Computed values

SevenNet-0 (machine-learned potential) run on LaSrNaF6 [P3, no. 143] finished: energy of formation = -3.76 eV per atom
LC-ωPBE run on W2NaRb3O8 [P-3m1, no. 164], vanadium incorporated on the tungsten sublattice, 1 out of 6 (remark: doubtful: the run may have ended in a false, metastable or unconverged electronic or spin state) finished: calculated widest gap near the Fermi level = 7.376 eV, calculated gap between filled and empty levels = 0.000 eV, largest spin moment on one atom = 0.457 μB
PBEsol+U run on (0001) hexagonal holmia surface, 11.5 Å slab (remark: not the ground state) finished: electron affinity = 2.50 eV
HSE06 run on ZnInLaTe3 [Cmcm, no. 63], aluminum incorporated on the zinc sublattice (Al_Zn), 1 out of 6 finished: calculated widest gap near the Fermi level = 1.503 eV, calculated gap between filled and empty levels = 0.000 eV
PBEsol run on BaTi2HfO6 [Pmn21], Rb substituting for Ba, 1 in 4 finished: substitution energy = 1.54 eV
r²SCAN+D3(BJ) run on Ag5Y2Mg [I4/mmm, no. 139], neutral silver vacancy (V_Ag) (next to 8 Ag, 2 Mg and 4 Y), 32-site supercell, all Δμ = 0 relative to the elemental phases (remark: doubtful: it includes the strain energy of another functional's geometry) finished: defect formation energy = 1.12 eV
PBEsol run on ordered Zr0.5Ti0.5Se2 [P2/m, no. 10] finished: density of states within about 0.4 eV of the Fermi level = 0.281 states/eV per atom
HSE06 run on NiAl7 [Fm-3m], neutral Al vacancy (next to 10 Al and 2 Ni), 64-atom cell (remark: doubtful) finished: density of states within about 0.4 eV of the Fermi level = 0.388 states/eV per atom
r2SCAN run on SnCuBa [C2/m, no. 12] finished: lattice constant a = 13.39 Å, lattice constant b = 4.413 Å, lattice constant c = 6.220 Å, density = 5.917 g/cm³, mean distance to the nearest neighbour = 2.780 Å, β of the conventional cell = 102.5 °
r2SCAN run on ZrCoZn4 [Pmma], neutral Co vacancy, 24-atom cell finished: mean outward shift of the defect site's first shell of neighbours = -0.091 Å, largest shift of a host atom = 0.430 Å
r2SCAN run on Cr5Ta [Cmmm, no. 65] finished: energy of formation = 0.27 eV per atom
r2SCAN run on Hf4SiC2 [Cmcm, no. 63] finished: density of states within about 0.4 eV of the Fermi level = 0.364 states/eV per atom, shear modulus (Hill average) = 116.4 GPa, Young's modulus (Hill average) = 288.5 GPa, Poisson's ratio (Hill average) = 0.239, longitudinal speed of sound in a polycrystal = 5.367 km/s, transverse speed of sound in a polycrystal = 3.143 km/s
DSH run on AlB2N3 [Pm, no. 6], neutral aluminum vacancy (V_Al) (site 2 of 2), simulation box of 48 atoms (remark: doubtful) finished: calculated widest gap near the Fermi level = 2.639 eV
HSE06 run on InSn2Se4 [I-42d], (110) surface, 7.0 Å film (remark: doubtful: it includes the strain energy of another functional's geometry) finished: surface energy = 0.26 J/m²
HSE06 run on (0 1 0) CdSiPAs surface [Cc, no. 9], 12.2 Å slab finished: calculated band gap = 1.59 eV
r2SCAN run on HgCd2Mg2SSe4 [Pm, no. 6] finished: mean distance from Cd to its 4 nearest neighbours = 2.634 Å, mean distance from Hg to its 4 nearest neighbours = 2.651 Å
HSE06 run on Cu2In [Cmcm], (001) surface, 4.3 Å film finished: calculated band gap = 0.00 eV
HISS run on CaNbRh2, (110) film, about 9 Å thick (on the ordered crystal's own axes) finished: density of states within about 0.2 eV of the Fermi level = 0.540 states/eV per atom
MS-B86bl run on Nb3S2 [I4/mmm, no. 139] finished: calculated band gap = 0.00 eV
r2SCAN run on In3AlMo2Sc [Fmm2, no. 42] finished: density = 7.540 g/cm³, mean distance to the nearest neighbour = 2.769 Å, lattice constant a = 5.530 Å, lattice constant b = 9.721 Å, lattice constant c = 9.969 Å, mean distance from Al to its 9 nearest neighbours = 2.820 Å
HSE06 run on Ga3InSe4Te2 [Cm, no. 8] finished: calculated widest gap near the Fermi level = 1.448 eV, calculated gap between filled and empty levels = 1.448 eV
r2SCAN run on Ti6ZrSb6 [P6/mmm, no. 191] finished: lattice constant a = 5.676 Å, lattice constant c = 9.308 Å
r2SCAN run on AuPdSrAs2, slab model of the (100) surface, thickness t ≈ 9 Å (ordered-cell indices) finished: calculated band gap = 0.00 eV
RS-DDH run on AgCNS [Pnnm, no. 58], selenium incorporated on the sulfur sublattice (Se_S), doped with 6.25% selenium finished: calculated widest gap near the Fermi level = 4.438 eV, calculated gap between filled and empty levels = 4.438 eV [experiment: AgCNS (C2/c): band gap 3.4 eV (powder, nanostructure, diffuse reflectance)]
optB86b-vdW+U+SOC run on CoUBa2O6 [Fm-3m, no. 225], indium incorporated on the cobalt sublattice (In_Co), 1 out of 4 finished: net spin moment of the cell = 7.873 μB, largest spin moment on one atom = 2.197 μB, largest orbital moment on one atom, in size = 0.335 μB
PBEsol0 run on GeSb2S4 [R3m, no. 160], neutral sulfur vacancy (V_S) (site 1 of 4), simulation box of 28 atoms (remark: doubtful: the cell, or its vacuum, may be too small for this result) finished: calculated widest gap near the Fermi level = 0.932 eV, calculated gap between filled and empty levels = 0.932 eV
r²SCAN+rVV10 run on Mo3VSe3Te5 [P3m1], Cr substituting for Mo (site 2 of 3), 1 in 9 (remark: doubtful) finished: density of states within about 0.4 eV of the Fermi level = 0.171 states/eV per atom, spin polarisation near the Fermi level = 29.33 %, net spin moment of the cell = 2.944 μB, largest spin moment on one atom = 2.332 μB
SevenNet-l3i5 (machine-learned potential) run on ZrNa2Ge2O7 [P-1, no. 2], fluorine incorporated on the oxygen sublattice (F_O) (site 4 of 7), 1 out of 14 finished: substitution energy = 0.19 eV
rev-vdW-DF2 run on VCr5 [Cmmm], (010) surface, 12.0 Å film finished: work function = 5.00 eV
r2SCAN run on (0 1 0) MnHfO4 surface [P2/c, no. 13], 15.4 Å slab (remark: not the ground state) finished: surface energy = 1.10 J/m²
rVV10 run on Sn4Au2Sr3 [C2/m, no. 12] finished: density of states within about 0.4 eV of the Fermi level = 0.401 states/eV per atom
PBEsol run on SnZnTl2Se4 [I-42m, no. 121] finished: shear modulus (Hill average) = 15.30 GPa, Young's modulus (Hill average) = 39.46 GPa, elastic constant C11 = 47.93 GPa, elastic constant C12 = 19.48 GPa, elastic constant C13 = 18.19 GPa